Computed values

In experiments on CdZn3Se4 (alloy, F-43m), the band gap is 2.46 eV (film, 15 K, photoluminescence). DD-r2SCANH predicts that the cadmium zinc selenide CdZn3Se4 (I-42m, no. 121) has a theoretical band gap E_g of 2.41 eV.
r2SCAN+rVV10 predicts that PO2 (P21/c, no. 14) has a theoretical band gap E_g of 5.20 eV.
evGW0@r2SCAN gives NOCl (Pnma) a theoretical band gap E_g of 3.58 eV.
PBEsol0 gives InAl3Sb2As2 (R3m, no. 160) a theoretical band gap E_g of 1.09 eV.
HSE06 hybrid DFT predicts that Hg2CdSTe2 (I-4m2, no. 119) (at the lattice parameters of Hg2ZnSTe2) has a theoretical band gap E_g of 0.67 eV.
As measured, unstrained CsYHgSe3 (Cmcm) has a band gap of 2.54 eV (single crystal, (001) face, single-crystal optical absorption). HSE06 hybrid DFT gives CsYHgSe3 (Cmcm) (+1.5% uniaxial strain along [010], other dimensions held) a theoretical band gap E_g of 2.34 eV.
DFT (PBEsol) predicts that Cu6Hf2ZrAs6 (P-31m) has a theoretical band gap E_g of 0.00 eV.
r2SCAN meta-GGA gives In4SbSe3 (I4/mmm, no. 139) (+1% (001) biaxial strain) a theoretical band gap E_g of 0.00 eV.
r2SCAN meta-GGA predicts that intermetallic LiTiPtGa (P4/nmm, no. 129) has a theoretical band gap E_g of 0.00 eV.
r2SCAN meta-GGA gives bismuth indate (Pna21, no. 33) (+1.5% (100) biaxial strain) a theoretical band gap E_g of 3.43 eV.
r2SCAN+rVV10 predicts that W8SiC3 (R-3m, no. 166) has a theoretical band gap E_g of 0.00 eV.
OFR2 gives intermetallic Zr5In2Sn (I4/mmm, no. 139) (at the lattice parameters of Ti5In2Sn) a theoretical band gap E_g of 0.00 eV.
HSE06 hybrid DFT predicts that rubidium monoxide (Pnma, no. 62) (at the lattice parameters of K2O) has a theoretical band gap E_g of 4.33 eV.
HSE06 hybrid DFT gives Ag2AlGaSSe3 (P1, no. 1) a theoretical band gap E_g of 2.09 eV.
PBEsol+DMFT gives Hf4Ti2SiGe3 (Amm2, no. 38) (-1.2% [100] uniaxial strain) a theoretical band gap E_g of 0.00 eV.
DFT (PBEsol) gives the barium strontium mercury germanide BaSrHgGe (P4/nmm, no. 129) a theoretical band gap E_g of 0.00 eV.
HSE06 hybrid DFT predicts that Au4Ag4Pb (I4/mmm) has a theoretical band gap E_g of 0.00 eV.
DFT-LDA predicts that the hafnium titanium selenide HfTi4Se10 (P-3m1, no. 164) (at the lattice parameters of HfSn4Se10) has a theoretical band gap E_g of 0.00 eV.
DFT-LDA predicts that the lanthanum aluminum oxide LaAlO (P4/nmm, no. 129) ((001) in-plane biaxial strain of +2%, no out-of-plane cell relaxation) has a theoretical band gap E_g of 0.00 eV.
DFT (PBEsol) gives intermetallic MnFe2Pt2Pd5 (P4mm, no. 99) (-0.8% (001) biaxial strain) a theoretical band gap E_g of 0.00 eV.
HSE06 hybrid DFT predicts that the lanthanum silver oxide LaAg2O4 (I41/a, no. 88) ((001) in-plane biaxial strain of +1.5%, no out-of-plane cell relaxation) has a theoretical band gap E_g of 0.00 eV.
r2SCAN meta-GGA gives Ga3PAsSb (P3m1, no. 156) (-1% [0001] uniaxial strain) a theoretical band gap E_g of 0.00 eV.
r2SCAN meta-GGA gives the cesium sodium zinc fluoride Cs2NaZnF6 (Fm-3m, no. 225) ((111) in-plane biaxial strain of +1%, no out-of-plane cell relaxation) a theoretical band gap E_g of 0.00 eV.
TASK gives Ag3AsO3 (R3c, no. 161) (-0.75% (0001) biaxial strain) a theoretical band gap E_g of 2.43 eV.
mBJ gives CdZn4S2Se3 (R3m, no. 160) (+1.2% (0001) biaxial strain) a theoretical band gap E_g of 2.72 eV.
Experimentally, Mo3Ir (Pm-3n) has a band gap of 0 eV (a metal, no gap). PBEsol+DMFT predicts that A15 Mo3Ir has a theoretical band gap E_g of 0.00 eV.
HSE06 hybrid DFT gives the sodium silver aluminum hydride NaAg2AlH6 (Fm-3m, no. 225) a theoretical band gap E_g of 1.58 eV.
GLLB-SC predicts that In2Al2PAs3 (Cmm2, no. 35) (-3% (001) biaxial strain) has a theoretical band gap E_g of 1.83 eV.
vdW-DF-cx predicts that H4FeO2Cl2 (C2/m, no. 12) (+3% [001] uniaxial strain) (remark: doubtful) has a theoretical band gap E_g of 0.00 eV.
r2SCAN meta-GGA gives the hafnium zirconium carbide Hf3ZrC2 (Pm, no. 6) (+1% [010] uniaxial strain) a theoretical band gap E_g of 0.00 eV.
DFT-LDA gives In3PAsSb (Pm) (-1% biaxial strain in the (001) plane) a theoretical band gap E_g of 0.00 eV.
sX-LDA predicts that Cd2InSbO6 (R3) (+1.5% uniaxial strain along [0001]) has a theoretical band gap E_g of 2.19 eV.